Computed values

The (010) surface plane of Ag₄GeCS₆ in Cm, #8 (11.8 Å film) was studied in r2SCAN meta-GGA, where its computed energy band gap equals 0.9 eV.

Within HSE06 hybrid DFT, the (101̄0) surface plane of Li₂SnF₆ in P3̄1m, #162 (8.7 Å film) is found to have a computed energy band gap of 7.9 eV.

Measurements on In0.5Al0.5N (alloy, wurtzite, P63mc) find an optical gap of 2.56 eV (film, sputtered on sapphire, degenerate n-type 10^20-10^21 cm-3, Burstein-Moss shifted). The (110) surface plane of ordered In₀.₅Al₀.₅N in I4̄2d, #122 (9.9 Å film) was studied in BLYP, where its computed energy band gap equals 1.1 eV.

Within DFT (PBE), ordered Ge₀.₇₅Si₀.₂₅O₂ in C2, #5 is found to have a computed energy band gap of 3.9 eV.

In₅GaTe₃Se₃ in Cm, #8 was studied in PBE0@PBE, where its computed energy band gap equals 1.6 eV.

Within PW91, Ti₄AuZn in C2/m, #12 is found to have a computed energy band gap of 0.0 eV.

Within GW (G0W0 from PBE), CuAu-ordered AlGaN2 in P-4m2 is found to have a computed energy band gap of 4.1 eV.

Within r2SCAN+SOC, a (11-20) film of ThHg₂ (about 7 Å thick, with Zn for the outermost Hg) is found to have a computed energy band gap of 0.0 eV.

As measured, InSe (R3m) has a band gap of 1.26 eV (300 K, Photoluminescence). Within PBE+D3(BJ), InSe in P1̄, #2 is found to have a computed energy band gap of 0.6 eV.

Within HSEsol, a (11-20) film of LaCuO₂ (about 8 Å thick, with Al for the outermost La) is found to have a computed energy band gap of 3.5 eV.

As measured, bulk CaF2 (Fm-3m) has an optical gap of 11.11 eV (single crystal, synchrotron normal-incidence reflectance). Within HSE06@PBE, the (111) surface plane of fluorite CaF₂ (18.8 Å film) is found to have a computed energy band gap of 8.8 eV.

When bulk CdSe (sphalerite, F-43m) is measured, the band gap is 1.7 eV (300 K, direct). The (110) surface plane of zinc blende CdSe (10.8 Å film) was studied in HSE06@PBE, where its computed energy band gap equals 2.0 eV.

The (010) surface plane of CdZn₂SSe₂ in Cm, #8 (6.1 Å film) was studied in HSE06@PBE, where its computed energy band gap equals 2.7 eV.

Measurements on BAs (F-43m) find a band gap of 1.82 eV (zincblende). Within PBE+D3, zinc blende BAs is found to have a computed energy band gap of 1.2 eV.

Cd2SSe in P3m1 was studied in HSE03, where its computed energy band gap equals 1.4 eV.

Within DFT (PBE), a sheet of InI is found to have a computed energy band gap of 2.1 eV.

Within HSE06 hybrid DFT, a (110) film of BaMg₂N₂ (about 11 Å thick (on the ordered crystal's own axes), with Ca for the outermost Ba) is found to have a computed energy band gap of 0.6 eV.

Within DFT-LDA, B2 TiZn in Pm3̄m, #221 is found to have a computed energy band gap of 0.0 eV.

InAlCTe in R3m, #160 was studied in DFT (PBEsol), where its computed energy band gap equals 0.0 eV.

half-Heusler LiCdAs in F-43m was studied in HSE06 hybrid DFT, where its computed energy band gap equals 0.6 eV.

ordered Na₂Zn₀.₅Cd₀.₅S₂ in I222, #23 was studied in B3LYP, where its computed energy band gap equals 3.5 eV.

Within HSE06 hybrid DFT, ordered Sn₀.₅Ge₀.₅Bi₂Te₄ in C2/m, #12 is found to have a computed energy band gap of 0.8 eV.

Measurements on bulk SiO2 (quartz, P3121) find a band gap of 9.0 eV (approximate). Within PBE0@PBE, the (0001) surface plane of low quartz (SiO₂) (9.1 Å film) is found to have a computed energy band gap of 6.4 eV.

Within HSE06@PBE, ordered ZrBr₂.₅Cl₁.₅ in P1, #1 is found to have a computed energy band gap of 4.2 eV.

Measurements on GaP (F-43m) find a band gap of 2.24 eV (sphalerite, 298 K). Within GW (G0W0 from PBE), zinc blende GaP is found to have a computed energy band gap of 2.0 eV.

InGaBAs₃ in P3m1, #156 was studied in r2SCAN meta-GGA, where its computed energy band gap equals 0.0 eV.

Within HSE06@PBE, ordered InSe₀.₂₅S₀.₇₅ in Pm, #6 is found to have a computed energy band gap of 1.9 eV.

Within DFT (PBEsol), a (001) film of GdSb (about 9 Å thick) is found to have a computed energy band gap of 0.0 eV.

Within HSE06@PBE, a sheet of SnGe3S2Se2 in Pm (1 layer) is found to have a computed energy band gap of 1.8 eV.

The (100) surface of Ti2SiGe3 in C2 (8.7 Å film) was studied in DFT-LDA, where its computed energy band gap equals 0.0 eV.

A sheet of ordered Hf₀.₅Ti₀.₅S₂ in C2/c, #15 (1 layer) was studied in r2SCAN+D3(BJ), where its computed energy band gap equals 0.9 eV.

Experiment gives bulk CdCl2 (R-3m) a band gap of 6.4 eV (single crystal, near-normal-incidence reflectance). Within HSE06@PBE, a sheet of CdCl2 in R-3m (4 layers) is found to have a computed energy band gap of 4.9 eV.